First-principles data

## NiTe in R3m
DFT (LDA) results
volume per atom: 18.3 Å³/atom
experiment: NiTe (P63/mmc): volume = 18.45 Å³/atom (diffraction)

## ordered Sr0.5Ca0.5ZrO3 in Imm2
DFT-PBEsol results
volume per atom: 13.3 Å³/atom

## Sn4Ge2Se3Te3 in P2/m, 4 GPa
DFT-r2SCAN results
volume per atom: 26.2 Å³/atom

## MgMnO3 in Pm-3m
DFT-PBE results
volume per atom: 10.2 Å³/atom

## TiMoN in I41md, uniaxially strained by -1.2% along [100]
PET-MAD-S 1.6 (machine-learned potential) results
volume per atom: 12.0 Å³/atom

## MgGa2GeN4 in Pmm2, +2% (001) biaxial strain
PET-MAD-S 1.6 (machine-learned potential) results
volume per atom: 11.8 Å³/atom

## GaGe2SbTe5 in P3m1
rVV10 results
volume per atom: 29.9 Å³/atom

## Fe3PdN in Pm-3m, +1.5% biaxial strain in the (001) plane
DFT-PBEsol results
volume per atom: 11.2 Å³/atom